DFT results

GeSi5 (space group I-4m2) / r2SCANh / calculated band-gap energy 1.20 eV
Nb3Mo5N8 (space group Cm), +0.8% strain applied along the [100] axis / PBE / calculated band-gap energy 0.00 eV
GeHf2O6 (space group C222), +1% biaxial strain in the (100) plane / WC / calculated band-gap energy 4.41 eV
copper iron tin selenide (Cu2FeSnSe4) (space group Fmm2), ε_biax = -2.4% in the (100) plane, all other strains zero / PBEsol / calculated band-gap energy 0.00 eV; vs measured: Cu2FeSnSe4 (I-42m): band gap 1.16 eV (nanostructure, UV-vis absorption)
tungsten(IV) sulfide (WS2), two-dimensional (2D) nanosheet, uniaxial strain εxx = +0.5%, x ∥ shortest lattice vector / HSE06 / calculated band-gap energy 2.27 eV
GeSb2SeTe3 (space group Imm2), under an applied pressure of 3 GPa / LDA / calculated band-gap energy 0.00 eV
coesite (SiO2) (space group C2/c), -1.5% biaxial strain in the (001) plane / HSE06@PBE / calculated band-gap energy 7.73 eV; vs measured: unstrained SiO2 (quartz, P3121): band gap 9.0 eV (approximate)
YAlGa2N4 (space group I-4), -0.8% uniaxial strain along [001] / HSE06@PBE / calculated band-gap energy 3.22 eV
InGa5Al2N8 (space group Cm) / HSE06@PBE / calculated band-gap energy 2.82 eV
Li2TaNbO6 (space group C2/m) / HSE06@PBE / calculated band-gap energy 5.76 eV
Mg2CdZn3O6 (space group R3), -1.2% uniaxial strain along [0001] / revPBE+D3(BJ) / calculated band-gap energy 1.39 eV
zinc-blende copper monochloride / PBEsol+D3(BJ) / calculated band-gap energy 1.05 eV; vs measured: band gap 3.4 eV
lead(II) titanate (PbTiO3) (space group Pm-3m), same cell size and shape as PbSnO3 / GW (G0W0@PBE) / calculated band-gap energy 2.73 eV
GeS2O6 (space group P21/c) / PBE+D3(BJ) / calculated band-gap energy 3.30 eV
Ba2ZrTiO6 (space group Fm-3m) / WC / calculated band-gap energy 2.33 eV; vs measured: Ba2ZrTiO6 (alloy, Pm-3m): band gap 3.3 eV (diffuse reflectance)
Ga5AlP6 (space group Cm), under +0.75% shear between [001] and [010] / PBEsol / calculated band-gap energy 1.47 eV
WTe2 (space group R3m) / PBE0@PBE / calculated band-gap energy 1.90 eV; vs measured: WTe2 (1T', 6-layer polytype): band gap 0.06 eV (quantum spin Hall monolayer on bilayer graphene/6H-SiC, ARPES)
L10 PdHg / PBE / calculated band-gap energy 0.00 eV
AgInOS (space group P3m1), under an applied pressure of 4 GPa / revPBE / calculated band-gap energy 0.00 eV
CuAu-ordered GaInP2 (space group P-4m2), at 1.5 GPa / GW (G0W0@PBE) / calculated band-gap energy 1.74 eV; vs measured: In0.5Ga0.5P (alloy) at ambient pressure: band gap 1.99 eV (13 K, direct)
NaLiTa2S6 (space group R32) / PBE (remark: doubtful: so small a gap may close between the k-points) / calculated band-gap energy 0.06 eV
AgCuHgI4 (space group P222), biaxially strained by +1% in the (001) plane / vdW-DF / calculated band-gap energy 0.78 eV
InGa2P3 (space group Imm2) / PBEsol / calculated band-gap energy 1.37 eV
BaSrZr2O6 (space group Amm2), +0.5% strain applied along the [001] axis / PBEsol / calculated band-gap energy 3.23 eV
HfSi5N8 (space group Pm), biaxially strained by +1.2% in the (001) plane / HSE06@PBE / calculated band-gap energy 4.39 eV
tantalum digermanide (TaGe2) (space group I4/mmm), +2% strain applied along the [100] axis / LDA / calculated band-gap energy 0.00 eV; vs measured: unstrained TaGe2 (phase not stated): band gap 0 eV (metallic, no gap)
NaMgHCl2 (space group P2/m) / PW91 / calculated band-gap energy 4.26 eV
thortveitite-type YPS, +1% strain applied along the [001] axis / GW (G0W0@PBEsol) / calculated band-gap energy 6.92 eV
Ga3Al2AsSb4 (space group Cm), biaxially strained by -1% in the (001) plane / PBEsol / calculated band-gap energy 0.45 eV
CaMgNH (space group I-4m2) / HSE06@PBE / calculated band-gap energy 2.61 eV
KCuNbN2 (space group P-4m2), biaxially strained by -0.8% in the (100) plane / PBEsol / calculated band-gap energy 0.00 eV
Bi3SbTe6, two-dimensional (2D) nanosheet, biaxial strain ε∥ = -2.4% / PBE / calculated band-gap energy 1.05 eV